Computed values

With a Pourbaix diagram (r2SCAN, with tabulated energies of ions and oxides), we obtain for LaMo6Se8 [R-3] a proportion of atoms other than O and H forming aqueous or gaseous species at 0 V and pH 0 of 20 %, a Pilling–Bedworth ratio for the O-containing solids formed at pH 0 and 0 V of 0.0 and a Pourbaix decomposition energy at pH 0 and 0 V of 0.46 eV atom⁻¹.